When orthorhombic AlMoSr$_{4}$O$_{8}$ (Cmmm) is calculated with WC (remark: doubtful: differences from other cells or methods may come from unequal k-meshes, smearings or other settings), the maximum site-projected spin moment is 0.693 Bohr magnetons.
We ran PBEsol+SOC on bismuth on the molybdenum site ($\mathrm{Bi_{Mo}}$) in MoO$_{3}$-II (dopant: Bi, 25%) (remark: doubtful: differences from other cells or methods may come from unequal k-meshes, smearings or other settings) and found that its maximum site-projected spin moment is 0.681 Bohr magnetons.
When a 2D form of monoclinic VMo$_{2}$Se$_{5}$Te (Cm) (1-layer-thick film) is calculated with HSE06+D3(BJ), the maximum site-projected spin moment is 1.252 Bohr magnetons.
We ran DFT (LDA) on MnBi2Te4 (P-1) (remark: not the ground state) and found that its maximum site-projected spin moment is 4.031 Bohr magnetons. In experiments on MnBi2Te4 (R-3m), the ordered moment is 4.04 μB (for Mn, 10 K, neutron powder diffraction).
We ran hybrid DFT (HSE06) on cubic GaCoMo$_{4}$S$_{8}$ (F$\bar{4}$3m) and found that its maximum site-projected spin moment is 1.695 Bohr magnetons.
When triclinic GaMnCuS$_{3}$ (P1) is calculated with N12, the maximum site-projected spin moment is 4.101 Bohr magnetons.
When triclinic Cr$_{3}$KO$_{8}$ (P$\bar{1}$) is calculated with EV93, the maximum site-projected spin moment is 2.648 Bohr magnetons.
When scandium on the calcium site ($\mathrm{Sc_{Ca}}$) (site 3 of 3) in monoclinic Ga$_{2}$Ca$_{5}$N$_{4}$ (P2$_{1}$/c) (1 out of 20) is calculated with vdW-DF2 (remark: doubtful), the maximum site-projected spin moment is 0.022 Bohr magnetons.
We ran hybrid DFT (HSE06) on the (010) surface of EuCl2 (Pnma) (6.6 Å film) and found that its maximum site-projected spin moment is 6.932 Bohr magnetons.
We ran hybrid DFT (HSE06) on a (010)-oriented film of FeSr$_{2}$BaO$_{5}$ (thickness t ≈ 12 Å (ordered-cell indices), S substitution at the outermost O sites) and found that its maximum site-projected spin moment is 4.041 Bohr magnetons.
We ran PBEsol+SOC on trigonal FeRuSrO$_{6}$(11$\bar{2}$0) (P312) (5.0 Å thick) and found that its maximum site-projected spin moment is 2.890 Bohr magnetons and its maximum absolute site-resolved orbital moment m$_{orb}$ is 0.015 Bohr magnetons.
We ran hybrid DFT (HSE06) on rhombohedral CoTlF$_{6}$ (R$\bar{3}$) and found that its maximum site-projected spin moment is 3.320 Bohr magnetons.
We ran HISS on triclinic HgMnK$_{2}$Cl$_{6}$(110) (P$\bar{1}$) (10.8 Å thick) (remark: not the ground state) and found that its maximum site-projected spin moment is 4.590 Bohr magnetons.
We ran LDA+U on the (110) surface of CaV3O8 (C2/m) (9.3 Å film) and found that its maximum site-projected spin moment is 0.949 Bohr magnetons.
We ran DFT (LDA) on cubic Cu$_{3}$CaGe$_{4}$O$_{12}$ (Im$\bar{3}$) and found that its maximum site-projected spin moment is 0.577 Bohr magnetons. Experiment gives Cu3CaGe4O12 (Im-3) an ordered moment of 1.1 μB (polycrystal, for Cu, 5 K, SQUID saturation magnetization per Cu).
When cubic CrLaF$_{6}$ (Fm$\bar{3}$m) is calculated with optPBE-vdW, the maximum site-projected spin moment is 2.796 Bohr magnetons.